Computed values

compound	symmetry	system	method	remark	result	lab value
tetragonal Fe<sub>2</sub>Pd<sub>3</sub>Ag<sub>3</sub>	P4mm, #99	on the lattice of Fe2Co3Ag3	DFT (PBE)	doubtful	DOS near E<sub>F</sub> (about ±0.2 eV) 1.085 states/eV per atom; spin polarization near E<sub>F</sub> -73.59 %	-
B2 CoGa	-	-0.8% uniaxial strain along [111]	WC	-	DOS near E<sub>F</sub> (about ±0.2 eV) 0.626 states/eV per atom; mean Fermi velocity ⟨v<sub>F</sub>⟩ 2.515 10⁵ m/s	-
CsCl-type MnHg	Pm-3m	-	DFT (r2SCAN)	not the ground state	DOS near E<sub>F</sub> (about ±0.2 eV) 0.417 states/eV per atom; mean Fermi velocity ⟨v<sub>F</sub>⟩ 8.388 10⁵ m/s; spin polarization near E<sub>F</sub> -35.82 %; largest local spin magnetic moment μ<sub>spin</sub> 4.219 μ_B	ordered moment = 3.7 μB (powder, for Mn, neutron diffraction)
TiTa2C2Si	P-3m1	-	DFT (PBE)	-	DOS near E<sub>F</sub> (about ±0.2 eV) 0.601 states/eV per atom	-
1T-NbTe2	P-3m1	-	DFT (LDA)	-	DOS near E<sub>F</sub> (about ±0.2 eV) 0.658 states/eV per atom; mean Fermi velocity ⟨v<sub>F</sub>⟩ 4.560 10⁵ m/s	-
monoclinic Ti<sub>2</sub>PtNiSi<sub>4</sub>	Pm, #6	-0.5% biaxial strain in the (010) plane	WC	-	DOS near E<sub>F</sub> (about ±0.2 eV) 0.603 states/eV per atom	-
hexagonal close-packed lead	-	-	DFT (PBE)	-	DOS near E<sub>F</sub> (about ±0.2 eV) 0.579 states/eV per atom; isotropically averaged Drude plasma energy 8.364 eV; in-plane Drude plasma frequency 8.210 eV; free-carrier plasma energy in the c direction 8.664 eV; ⟨ρλ⟩ (orientational average) 8.858 10⁻¹⁶ Ω m²; bulk resistivity × MFP, basal plane 9.236 10⁻¹⁶ Ω m²	Pb (Fm-3m): plasma energy = 7.36 eV (from a Drude fit to permittivity), plasma energy = 7.36 eV (Drude fit by eye to infrared optical constants)
monoclinic InTaSb<sub>2</sub>O	C2/m, #12	at 12 GPa	DFT (PBEsol)	doubtful	DOS near E<sub>F</sub> (about ±0.2 eV) 0.104 states/eV per atom	-
tetragonal LiAu<sub>3</sub>	I4/mmm, #139	+2.25% biaxial strain in the (001) plane	DFT (PBEsol)	-	DOS near E<sub>F</sub> (about ±0.2 eV) 0.273 states/eV per atom; mean Fermi velocity ⟨v<sub>F</sub>⟩ 9.986 10⁵ m/s	-
tetragonal Sr<sub>2</sub>ZrNbO<sub>6</sub>	P4/mmm, #123	at 4 GPa	LAK	-	DOS near E<sub>F</sub> (about ±0.2 eV) 0.228 states/eV per atom	-
fluorite-type PtIn<sub>2</sub>	-	-	DFT (PBE)	-	DOS near E<sub>F</sub> (about ±0.2 eV) 0.401 states/eV per atom; mean Fermi velocity ⟨v<sub>F</sub>⟩ 11.03 10⁵ m/s	-
bcc vanadium	-	-	DFT (LDA)	-	DOS near E<sub>F</sub> (about ±0.2 eV) 1.678 states/eV per atom; mean Fermi velocity ⟨v<sub>F</sub>⟩ 4.217 10⁵ m/s; isotropically averaged Drude plasma energy 8.767 eV; ⟨ρλ⟩ (orientational average) 3.236 10⁻¹⁶ Ω m²	plasma energy = 5.16 eV (Drude fit by eye to infrared optical constants)
cubic AgMgAuSn	F-43m, #216	-	PW91	-	DOS near E<sub>F</sub> (about ±0.2 eV) 0.337 states/eV per atom; mean Fermi velocity ⟨v<sub>F</sub>⟩ 8.841 10⁵ m/s	-
TiTaSi2	P-6m2	-	DFT (r2SCAN)	-	DOS near E<sub>F</sub> (about ±0.2 eV) 0.393 states/eV per atom; mean Fermi velocity ⟨v<sub>F</sub>⟩ 7.080 10⁵ m/s	-
rhombohedral Nb<sub>2</sub>CN	R-3m, #166	+3.6% biaxial strain in the (0001) plane, other dimensions held	DFT (PBE)	-	DOS near E<sub>F</sub> (about ±0.2 eV) 0.478 states/eV per atom	-
rhombohedral CSi<sub>9</sub>	R3m, #160	-	DFT (PBEsol)	-	DOS near E<sub>F</sub> (about ±0.2 eV) 0.073 states/eV per atom	-